{"formula": "FeSrF5", "sg": "Immm", "xc": "r²SCAN+U", "volume [Å³/atom]": 16, "observed": "FeSrF5 (P21/c): volume 13.46 Å³/atom (diffraction)"}
{"formula": "KTl4Np3O12", "sg": "Im-3m", "xc": "DFT (r2SCAN)", "volume [Å³/atom]": 17}
{"formula": "LaNi9Ge2", "sg": "I41/amd", "xc": "DFT (r2SCAN)", "volume [Å³/atom]": 13}
{"formula": "ZnPdZr", "sg": "Immm", "xc": "DFT (r2SCAN)", "volume [Å³/atom]": 17}
{"formula": "CuRh2Ti", "sg": "P4/mmm", "xc": "DFT (r2SCAN)", "volume [Å³/atom]": 13}
{"formula": "Rh3Zr3Mg2", "sg": "P63/mcm", "xc": "DFT (r2SCAN)", "volume [Å³/atom]": 18}
{"formula": "AgNa2CsCl4", "sg": "Cmcm", "xc": "r²SCAN+rVV10", "volume [Å³/atom]": 27}
{"formula": "La5GeSe4", "sg": "I4/m", "xc": "r²SCAN+rVV10", "volume [Å³/atom]": 29}
{"formula": "CrHf10Sb5", "sg": "I422", "xc": "DFT (r2SCAN)", "volume [Å³/atom]": 21}
{"formula": "Sr2CuN", "sg": "Cmcm", "xc": "DFT (r2SCAN)", "volume [Å³/atom]": 23}
{"formula": "PtCaSr3", "sg": "C2/c", "xc": "r²SCAN+rVV10", "volume [Å³/atom]": 43}
{"formula": "GaCoGe", "sg": "F-43m", "xc": "DFT (r2SCAN)", "volume [Å³/atom]": 15}
{"formula": "V2WMoC3", "sg": "Cm", "xc": "DFT (r2SCAN)", "volume [Å³/atom]": 11}
{"formula": "Rh6VTi5", "sg": "Immm", "xc": "DFT (r2SCAN)", "volume [Å³/atom]": 15}
{"formula": "Ni3Y2Si2", "sg": "C2/m", "xc": "DFT (r2SCAN)", "volume [Å³/atom]": 16}
{"formula": "Sc3CoGa3Ge2", "sg": "P-62m", "xc": "DFT (r2SCAN)", "volume [Å³/atom]": 17}
{"formula": "TaNiSi", "sg": "P21/m", "xc": "DFT (r2SCAN)", "volume [Å³/atom]": 13}
{"formula": "FeMnSi2", "sg": "Fm-3m", "xc": "DFT (r2SCAN)", "volume [Å³/atom]": 10}
{"formula": "Ga3Co2Sr3", "sg": "C2/m", "xc": "DFT (r2SCAN)", "volume [Å³/atom]": 25}
{"formula": "LaH3S3O12", "sg": "P63", "xc": "DFT (r2SCAN)", "volume [Å³/atom]": 12}
{"formula": "Na2CuBr4", "sg": "C2/m", "xc": "r²SCAN+U+rVV10", "volume [Å³/atom]": 27}
{"formula": "TiNa4Se4", "sg": "C2/c", "xc": "r²SCAN+rVV10", "volume [Å³/atom]": 25, "observed": "volume 25.60 Å³/atom (diffraction)"}
{"formula": "LaAu3In", "sg": "Cmcm", "xc": "DFT (r2SCAN)", "volume [Å³/atom]": 23}
{"formula": "Pu2URb2Se6", "sg": "C2/m", "xc": "r²SCAN+rVV10", "volume [Å³/atom]": 34}
{"formula": "NpAg2Cs3Br9", "sg": "P-3m1", "xc": "r²SCAN+U", "volume [Å³/atom]": 36}
{"formula": "ordered Mn3Ge0.5Si0.5", "sg": "P4/mmm", "xc": "DFT (r2SCAN)", "volume [Å³/atom]": 12}
{"formula": "SnYSe", "sg": "I4/mmm", "xc": "r²SCAN+rVV10", "volume [Å³/atom]": 25}
{"formula": "SnV3Ta2", "sg": "P63/mmc", "xc": "DFT (r2SCAN)", "volume [Å³/atom]": 16}
{"formula": "MgAg4", "sg": "C2/m", "xc": "DFT (r2SCAN)", "volume [Å³/atom]": 18}
{"formula": "RaGdCl5", "sg": "C2/c", "xc": "r²SCAN+rVV10", "volume [Å³/atom]": 26}
{"formula": "C13H14N2O2", "sg": "P-1", "xc": "r²SCAN+rVV10", "volume [Å³/atom]": 9}
{"formula": "Zr4AgAu3", "sg": "P4mm", "xc": "DFT (r2SCAN)", "volume [Å³/atom]": 20}